Computed values

Compound; Space group; System; Method; Result; experiment
SnCO4; P321; -; MACE-MPA-0 (machine-learned potential); lowest optical-branch frequency at the BZ center (negative for an imaginary mode) -503.5 cm^-1; -
rhombohedral GaInS₂; R3m; -; PBE+D3(BJ); lowest optical-branch frequency at the BZ center (negative for an imaginary mode) 56.21 cm^-1; -
WO3; Pm-3m; +1.5% biaxial strain in the (001) plane, other dimensions held; BLYP; lowest optical-branch frequency at the BZ center (negative for an imaginary mode) -348.6 cm^-1; -
orthorhombic ZnCdF₄; Cmmm; at a pressure of 12 GPa; DFT-PBEsol; lowest optical-branch frequency at the BZ center (negative for an imaginary mode) -105.1 cm^-1; -
tetragonal TiSrO₃; -; biaxially strained by +0.75% in the (001) plane; DFT-PBEsol; "lowest optical-branch frequency at the BZ center (negative for an imaginary mode) -111.6 cm^-1; ⟨ε∞⟩ 6.381; n∞ (orientational average) 2.526"; "unstrained TiSrO3 (cubic perovskite, Pm-3m): electronic permittivity 5.1 (single crystal, ellipsometry); unstrained TiSrO3 (cubic, Pm-3m): refractive index 2.4082 (at 589 nm)"
trigonal Zn₂MgO₃; P3m1; at a pressure of 8 GPa; DFT-PBEsol; lowest optical-branch frequency at the BZ center (negative for an imaginary mode) 73.09 cm^-1; -
TlGaAs2; P4/mmm; -; DFT-PBEsol; lowest optical-branch frequency at the BZ center (negative for an imaginary mode) -109.4 cm^-1; -
orthorhombic Y₂PF₃; Cmmm; at a pressure of 4 GPa; PET-MAD-S 1.6 (machine-learned potential); lowest optical-branch frequency at the BZ center (negative for an imaginary mode) -62.82 cm^-1; -
MoRu2Al; Fm-3m; at 3 GPa; DFT-PBEsol; lowest optical-branch frequency at the BZ center (negative for an imaginary mode) 157.1 cm^-1; -
SnSe₂; -; isolated sheet; DFT-PBEsol; lowest optical-branch frequency at the BZ center (negative for an imaginary mode) 109.7 cm^-1; -
cubic In₃Mg; Pm3̄m; -; vdW-DF-cx; lowest optical-branch frequency at the BZ center (negative for an imaginary mode) 59.25 cm^-1; -
Sn2Ge3Si3; P3m1; at 8 GPa; DFT-PBEsol; lowest optical-branch frequency at the BZ center (negative for an imaginary mode) 24.94 cm^-1; -
monoclinic Ge₂Sb₂S₂Te₃; Cm; -; SevenNet-0 (machine-learned potential); lowest optical-branch frequency at the BZ center (negative for an imaginary mode) -161.8 cm^-1; -
trigonal In₄Se₃S; P3m1; -; MACE-MPA-0+D3(BJ) (machine-learned potential); lowest optical-branch frequency at the BZ center (negative for an imaginary mode) 19.79 cm^-1; -
tetragonal GaIn₂P₃; I4̄m2; under biaxial strain of -3% in the (110) plane, other dimensions fixed; PET-MAD-S 1.6 (machine-learned potential); lowest optical-branch frequency at the BZ center (negative for an imaginary mode) 61.68 cm^-1; -
InGaAs2; P3m1; -; DFT (r2SCAN); lowest optical-branch frequency at the BZ center (negative for an imaginary mode) 37.88 cm^-1; -